Computed values

r2SCAN predicts that Ti₂AlO in P6₃/mmc, hexagonal has a lattice constant a of 2.893 angstrom, a lattice constant c of 14.13 angstrom, a D_calc of 4.498 g/cc and a mean nearest-neighbour (NN) spacing of 2.291 angstrom. PBEsol gives Mn2AlB2 MAB phase in Cmmm (spins parallel) a lattice constant a of 2.870 angstrom, a lattice constant b of 10.99 angstrom, a lattice constant c of 2.796 angstrom, a D_calc of 5.966 g/cc and a mean nearest-neighbour (NN) spacing of 1.991 angstrom. In the lab, Mn2AlB2 (Cmmm) shows a = 2.923, b = 11.07, c = 2.899 Å (powder X-ray diffraction, on the paper's own axes). r2SCAN+D3(BJ) gives MgSn2Zn3O6 in P4mm a lattice constant a of 3.886 angstrom, a lattice constant c of 12.27 angstrom, a D_calc of 4.962 g/cc and a mean nearest-neighbour (NN) spacing of 2.030 angstrom. r2SCAN gives Y₂Co₄Si₃P in P4mm, tetragonal (-2% axial strain in the [110] direction) a lattice constant a of 3.831 angstrom, a lattice constant c of 9.620 angstrom, a D_calc of 6.220 g/cc, a mean nearest-neighbour (NN) spacing of 2.376 angstrom, a distance from phosphorus to the closest atom in its first coordination shell of 2.211 angstrom and a maximum first-shell bond length around phosphorus of 2.466 angstrom.